Computed values

With PBE, we obtain for Ga$_2$NSb (R3m) a formation energy of 0.2 eV per atom.
Calculations on ZnGeO$_3$ (C2/m) with PBE yield a formation energy of -1.5 eV per atom.
With r2SCAN, we obtain for Ni2AgIn (P-6m2) (+3% biaxial strain in the (0001) plane) a density of states within about 0.4 eV of the Fermi level of 0.688 states/eV per atom.
Calculations on La$_4$Mn$_5$As$_8$ (Amm2) with PBE yield a lattice constant a of 5.853 Å, a lattice constant b of 5.848 Å and a lattice constant c of 20.62 Å.
With PBEsol+D3(BJ), we obtain for Sb (Im$\bar{3}$m) a density of states within about 0.4 eV of the Fermi level of 0.603 states/eV per atom.
Calculations on α-CaH$_2$ (-2.4% biaxial strain in the (010) plane, other dimensions held) with PBE+D3(BJ) (remark: doubtful: the result may have an error that comes from the set-up or the analysis) yield an electron effective mass of 0.73 electron masses.
Calculations on Sb$_2$SC (P6$_3$/mmc) with MACE-MPA-0 (machine-learned potential) (remark: without LO-TO splitting) yield a highest zone-center phonon of 185 cm⁻¹.
With r2SCAN, we obtain for ErSi$_2$ (P6/mmm) (-2% biaxial strain in the (0001) plane) (remark: doubtful: the run may have ended in a false, metastable or unconverged electronic or spin state) a magnetic moment of 0.8 μB per atom.
With GFN1-xTB (tight binding), we obtain for AlB5N6 (P-62m) (-4.5% uniaxial strain along [1-100]) (remark: doubtful) a hole mass (harmonic mean over directions) of 1.034 m_e.
With MACE-MPA-0 (machine-learned potential), we obtain for Y$_2$ScAlO$_6$ (P$\bar{6}$m2) (+0.5% biaxial strain in the (0001) plane) a lowest optical phonon at the zone centre (negative if imaginary) of 101.0 cm⁻¹.
Calculations on VZrTiN$_3$ (P3m1) (+3% shear strain between [11-20] and [0001]) with PBEsol yield a mean distance to the nearest neighbour of 2.092 Å, a shortest distance from V to its first shell of neighbours of 2.052 Å and a longest distance from V to its first shell of neighbours of 2.123 Å.
With vdW-DF-cx, we obtain for WMoSTe$_3$ (Pmc2$_1$) (+2% biaxial strain in the (001) plane) an electron effective mass of 0.63 electron masses.
Calculations on LuNi$_2$B$_2$C (I4/mmm) with MS2 yield a density of states within about 0.2 eV of the Fermi level of 0.471 states/eV per atom.
With SevenNet-0 (machine-learned potential), we obtain for Ca$_2$ZnO$_3$ (P$\bar{6}$m2) an elastic constant C44 of 52.67 GPa, a Poisson's ratio (Hill average) of 0.344, a longitudinal speed of sound in a polycrystal of 6.120 km/s, a transverse speed of sound in a polycrystal of 2.987 km/s and an elastic Debye temperature of 403.9 K.
With PBE, we obtain for HfO$_2$ (C2/m) (remark: doubtful: it includes the strain energy of another functional's geometry) an energy relative to the anatase structure of 50.29 meV/atom.
With LDA, we obtain for LiBiO$_3$ (R$\bar{3}$c) (remark: doubtful: it includes the strain energy of another functional's geometry) a formation energy of -1.5 eV per atom.
With PBE, we obtain for AlPO$_4$ (P2$_1$) a lattice constant a of 5.087 Å, a lattice constant b of 8.487 Å, a lattice constant c of 5.161 Å, a density of 2.088 g/cm³, a mean distance to the nearest neighbour of 1.573 Å and a β of the conventional cell of 119.5 °. As measured, AlPO4 (hexagonal, P3121) has a density of 2.59 g/cm³ (298 K).
With PBE, we obtain for TiVO$_4$ (Cmmm) (-1% uniaxial strain along [010]) a lattice constant a of 6.512 Å, a lattice constant b of 6.512 Å, a lattice constant c of 2.916 Å, a density of 4.373 g/cm³, a mean distance to the nearest neighbour of 1.937 Å and a shortest distance from Ti to its first shell of neighbours of 1.949 Å.
Calculations on Pb5S4Se (C2/m) (-1.5% biaxial strain in the (001) plane) with SevenNet-l3i5 (machine-learned potential) yield an energy relative to the unstrained cell of 3.474 meV/atom and a mean in-plane stress, positive in tension of -1.357 GPa.
Calculations on Ta$_3$N$_5$ (Imm2) (+3% biaxial strain in the (001) plane) with LDA yield a volume of 12 Å³ per atom. When unstrained Ta3N5 (Cmcm) is measured, the volume is 12.73 Å³/atom (diffraction).
Calculations on AlB2-type LuB$_2$ (P6/mmm) (-1.5% biaxial strain in the (0001) plane) with LDA yield a density of states within about 0.2 eV of the Fermi level of 0.306 states/eV per atom and a mean Fermi velocity of 6.757 10⁵ m/s.
Calculations on In$_4$P$_3$Cl$_3$ (P$\bar{1}$) with PBE+D3(BJ) yield a longest distance from Cl to its first shell of neighbours of 2.860 Å.
With PBEsol, we obtain for MnAl (Pm$\bar{3}$m) a magnetic moment of 0.9 μB per atom.
Calculations on tetragonal WSi$_2$ (-1% biaxial strain in the (100) plane) with revPBE (remark: without LO-TO splitting) yield a highest zone-center phonon of 457 cm⁻¹. As measured, WSi2 (I4/mmm) has a highest zone-centre phonon of 450 cm⁻¹ (film, Raman scattering).